First-principles data

SrMgTa2N4 (I-4m2); PET-OMat-S (machine-learned potential); frequency of the lowest Γ-point optical mode (negative values denote imaginary frequencies) -110.0 cm-1
Sn3SiO8 (R-3), +0.8% biaxial strain in the (0001) plane; PBEsol; average volume per atom 10.2 Å³/atom
C15 NaPt2, at 2.5 GPa; optB88-vdW; average volume per atom 17.8 Å³/atom; vs experimental value: NaPt2 (Fd-3m) at ambient pressure: volume = 17.45 Å³/atom (diffraction)
YInSi2O7 (C2); r2SCAN; heat of formation -3.04 eV atom⁻¹
CuPt-ordered InGaP2 (R3m), +1.5% biaxial strain in the (0001) plane; GFN1-xTB (tight binding); frequency of the lowest Γ-point optical mode (negative values denote imaginary frequencies) 55.06 cm-1
CuPbO2, two-dimensional (2D) nanosheet; LDA; frequency of the lowest Γ-point optical mode (negative values denote imaginary frequencies) 140.4 cm-1
HfSnS4 (Pc); TPSS (remark: doubtful: it includes the strain energy of another functional's geometry); heat of formation -0.89 eV atom⁻¹
NiAuCu2In2 (P-6m2); PBE; density ρ 10.21 g/cc; mean nearest-neighbour distance 2.607 angstrom; unit-cell edge length a 4.556 angstrom; lattice parameter c 5.542 angstrom; mean bond length between the Au site and its 11 nearest neighbours 2.870 angstrom
MnCoPtNi (Pmmm), +1.5% biaxial strain in the (001) plane; vdW-DF2; magnetization M 1.59 μB per atom
La2FeAlO6 (Fm-3m); SCAN; magnetization M 0.10 μB per atom
SnWO5 (Pm), +2.4% uniaxial strain along [100]; PBEsol; energy relative to the unstrained structure 3.149 meV atom⁻¹; uniaxial tensile stress (negative in compression) 3.166 GPa
AgCu3O2 (Cmce), -1% biaxial strain in the (001) plane; r2SCAN; unit-cell edge length a 5.725 angstrom; lattice constant b 6.773 angstrom; lattice parameter c 8.773 angstrom; density ρ 6.453 g/cc; mean nearest-neighbour distance 1.884 angstrom; minimum first-shell distance around O 1.823 angstrom
indium nitride; PET-OMAD-S (machine-learned potential); frequency of the lowest Γ-point optical mode (negative values denote imaginary frequencies) 79.20 cm-1
theta-alumina (C2/m); PBE; computed bandgap energy 4.50 eV; vs experimental value: band gap = 7.4 eV (θ)
Ca2ScNbO6 (P4/mmm), at 1.5 GPa; PBEsol; volume change -0.883 %
6H-SiC (P63mc), -1.2% biaxial strain in the (11-20) plane; PET-OMat-S (machine-learned potential); energy relative to the unstrained structure 5.194 meV atom⁻¹; average in-plane stress (tensile positive) -6.659 GPa
titanium monosulfide (P4/nmm); PBE; density ρ 3.957 g/cc; mean nearest-neighbour distance 2.469 angstrom; unit-cell edge length a 3.308 angstrom; mean bond length between the Ti site and its 6 nearest neighbours 2.552 angstrom; vs experimental value: TiS (P63/mmc): density = 4.46 g/cm³
LiFeS2 (P-3m1); rev-vdW-DF2; magnetization M 0.25 μB per atom
FeCo6 (R-3m), -0.75% biaxial strain in the (0001) plane; PET-OMat-S (machine-learned potential); average volume per atom 10.9 Å³/atom
Ir2PtPdSi4 (Pm); PET-MAD-S 1.6 (machine-learned potential); frequency of the lowest Γ-point optical mode (negative values denote imaginary frequencies) 74.71 cm-1
Mn2PI (R-3m), on the lattice of Mn2PBr; PBE; electronic density of states near the Fermi level (within about 0.2 eV) 0.885 states/eV per atom; average electron speed at the Fermi level 2.271 10⁵ m/s; spin polarization near EF -38.33 %; largest local magnetic moment (spin contribution) 2.441 μB
Zn2SSe (Pmn21); HSE06; computed bandgap energy 2.81 eV
h-boron nitride (P63/mmc), -0.5% biaxial strain in the (0001) plane; HSE06@PBE; computed lowest direct band-gap energy E_dir 4.854 eV; vs experimental value: BN (hexagonal (layered), P63/mmc): smallest direct gap = 6.42 eV (film, 300 K, photocurrent excitation spectroscopy)
HFeSe2 (Cmcm); r2SCAN; magnetization M 0.34 μB per atom